Simulation summary

With DFT (r2SCAN), we obtain for Pb₂SiC in R3m (at 1.5 gigapascals) an average volume per atom of 21 Å³/atom.
Calculations on MgNiGaO₄ in Imma ((100) biaxial strain, ε = +1%) with DFT (r2SCAN) yield an average volume per atom of 10 Å³/atom.
Experiment gives unstrained ZrSi (Cmcm) a volume of 17.49 Å³/atom (diffraction). With PET-OMat-S (machine-learned potential), we obtain for β-ZrSi (uniaxial [001] strain of -3%) an average volume per atom of 17 Å³/atom.
With MACE-MPA-0 (machine-learned potential), we obtain for Mg3Pt2In2 in R-3m an average volume per atom of 20 Å³/atom.
Calculations on Fe₂PdNi₅ in Pbam ((001) biaxial strain, ε = +1%) with EAM (force field) yield an average volume per atom of 12 Å³/atom.
Calculations on Ga₅PAs₂Sb₂ in I-4m2 with DFT-PBEsol yield an average volume per atom of 24 Å³/atom.
Calculations on LaScPtFeZn₄ in Amm2 with r2SCAN+rVV10 yield an average volume per atom of 18 Å³/atom.
When CuH (P63mc) is measured, the volume is 8.36 Å³/atom (diffraction). With PBEsol+D3(BJ), we obtain for CuH in P6₃mc an average volume per atom of 7 Å³/atom.
With DFT-PBEsol, we obtain for Pd4Ag5 in Immm (+1.5% biaxial strain in the (100) plane) an average volume per atom of 16 Å³/atom.
Calculations on Sr₃MoO₆ in P2₁/c ((100) biaxial strain, ε = +1%) with DFT (r2SCAN) yield an average volume per atom of 15 Å³/atom.
Calculations on TlGaF₆ in R-3 ((0001) biaxial strain, ε = -1.5%) with hybrid DFT (HSE06) yield an average volume per atom of 14 Å³/atom.
Calculations on CaSF in C2/m with DFT-PBEsol yield an average volume per atom of 18 Å³/atom.
With DFT (r2SCAN), we obtain for Gd4BiSbC4 in P4/mmm an average volume per atom of 21 Å³/atom.
With DFT-PBEsol, we obtain for Sc2In3Ga2N7 in I4mm (at 4 GPa) an average volume per atom of 11 Å³/atom.
With DFT-PBEsol, we obtain for Sc2PdAuGa4 in Amm2 an average volume per atom of 17 Å³/atom.
With DFT-PBEsol, we obtain for Ba₄AsO₆ in R-3c an average volume per atom of 17 Å³/atom.
With DFT (r2SCAN), we obtain for Hf3NbC2Si2 in P3m1 (+1.5% uniaxial strain along [1-100]) an average volume per atom of 15 Å³/atom.
With rSCAN, we obtain for InPS₃ in Immm an average volume per atom of 25 Å³/atom.
Experimentally, unstrained MnB (Pnma) has a volume of 8.58 Å³/atom (diffraction). Calculations on MnB in Cmcm (+1% biaxial strain in the (001) plane) with DFT-PBEsol yield an average volume per atom of 8 Å³/atom.
With PET-MAD-S 1.6 (machine-learned potential), we obtain for SrPd₂Pb₂ in P4/nmm an average volume per atom of 25 Å³/atom.
When unstrained Cr2B (I4/mcm) is measured, the volume is 9.67 Å³/atom (diffraction). With hybrid DFT (HSE06), we obtain for Cr₂B in I4/mcm ((001) biaxial strain, ε = -1%) an average volume per atom of 9 Å³/atom.
With DFT (r2SCAN), we obtain for MoRuIrO₆ in P-3m1 an average volume per atom of 10 Å³/atom.
With DFT (r2SCAN), we obtain for ScRhIn₅ in P4/mmm an average volume per atom of 22 Å³/atom.
Calculations on AlS in Pnnm with DFT (r2SCAN) yield an average volume per atom of 23 Å³/atom.